Calculated properties

When RhCo4Ag (space group P-6) (biaxially strained by +4.5% in the (10-10) plane, cell otherwise fixed) is calculated with RPBE, the net magnetization is 1.38 μB/atom. When Ba2ZrMoO6 (space group Fm-3m) is calculated with PBEsol, the net magnetization is 0.06 μB/atom. We ran PBE on SrCaHfIrO6 (space group I-4) and found that its net magnetization is 0.09 μB/atom. When BaYNiF7 (space group C2/c) is calculated with r2SCAN, the net magnetization is 0.20 μB/atom. We ran PBE on MnPtGe (space group P63/mmc) (AFM stacking of FM (0001) layers) and found that its net magnetization is 0.00 μB/atom. Experiment gives MnPtGe (P-62c) a saturation moment per atom of 1.1 μB (powder, 1.8 K, SQUID magnetometry). When KPdFeF5 (space group Imma) is calculated with PBE+U, the net magnetization is 0.00 μB/atom. When InNi3 (space group Pmmm) is calculated with PBEsol, the net magnetization is 0.11 μB/atom. We ran PBEsol on CoNiZnSn (space group P4mm) (biaxial ε∥ = -1.2%, (001) plane) and found that its net magnetization is 0.17 μB/atom. When infinite-layer CaCoO2 (space group P4/mmm) is calculated with WC, the net magnetization is 0.50 μB/atom. We ran LDA (VWN) on Ce2YScO6 (space group P3m1) and found that its net magnetization is 0.20 μB/atom. When Fe3Ge (space group Pm-3m) (-0.5% strain applied along the [110] axis) is calculated with PBE, the net magnetization is 1.57 μB/atom. When unstrained Fe3Ge (cubic L1_2 (ε1), Pm-3m) is measured, the saturation moment per atom is 1.65 μB (0 K). We ran PBE on TiTaO4 (space group Pmn21) and found that its net magnetization is 0.08 μB/atom. We ran PBE on KFeCr2O8 (space group C2/m) (biaxial ε∥ = +2%, (001) plane) and found that its net magnetization is 0.42 μB/atom. When Fe2As3O10 (space group P21/m) is calculated with r2SCAN, the net magnetization is 0.00 μB/atom. When 2H-BaMnO3 (space group P63/mmc) is calculated with PBEsol (remark: not the ground state), the net magnetization is 0.60 μB/atom. We ran PBE on tetragonal perovskite SrRuO3 (space group I4/mcm) (biaxial ε∥ = +1.5%, (001) plane) and found that its net magnetization is 0.34 μB/atom. Measurements on unstrained SrRuO3 (Pnma) find a saturation moment per atom of 0.32 μB. When Ta4Co7Ge6 (space group Im-3m) is calculated with PBEsol, the net magnetization is 0.26 μB/atom. When WMoCo6 (space group P-6m2) is calculated with r2SCAN, the net magnetization is 0.37 μB/atom. We ran PBEsol on KNaVF6 (space group F-43m) (biaxial ε∥ = -2%, (001) plane) and found that its net magnetization is 0.11 μB/atom. When Na2Mn2AsSb (space group P4mm) (biaxial ε∥ = -2.25%, (001) plane) is calculated with HSEsol, the net magnetization is 0.00 μB/atom. When ScTiCu2 (space group Pmm2) is calculated with PBEsol, the net magnetization is 0.09 μB/atom. When Na3Cr3GeO8 (space group P2/m) is calculated with PBEsol+U, the net magnetization is 0.20 μB/atom. We ran PBE on FePt3Ni2 (space group Pmmm) and found that its net magnetization is 0.91 μB/atom. We ran HSE03 on WVS3Se (space group P3m1) and found that its net magnetization is 0.17 μB/atom. When MnPtNi6 (space group Fm-3m) is calculated with WC, the net magnetization is 0.91 μB/atom. When Hf2NbCr2N5 (space group R3m) (biaxial ε∥ = -3%, (0001) plane) is calculated with PBE, the net magnetization is 0.44 μB/atom. We ran PBEsol on Mn3SnN (space group P-4m2) and found that its net magnetization is 0.00 μB/atom. Measurements on Mn3SnN (perovskite, Pm-3m) find a saturation moment per atom of 0.396 μB (ferromagnetic, per Mn atom). When Fe5Co6Pt (space group Pmmm) is calculated with LDA, the net magnetization is 1.89 μB/atom. When Mg2Cu3O5 (space group I-4m2) is calculated with SCAN, the net magnetization is 0.30 μB/atom. When VCo2Al (space group Fm-3m) is calculated with LDA, the net magnetization is 0.49 μB/atom. Measurements on it find a saturation moment per atom of 0.46 μB (L2_1). When NiAs-type CrTe (space group P63/mmc) (+1% uniaxial strain along [11-20]) is calculated with SCAN, the net magnetization is 2.00 μB/atom. Measurements on unstrained CrTe (hexagonal pyrrhotite structure, P63/mmc) find a saturation moment per atom of 1.2 μB (0 K). When Pb2LaIrO6 (space group R-3) is calculated with HSEsol, the net magnetization is 0.20 μB/atom.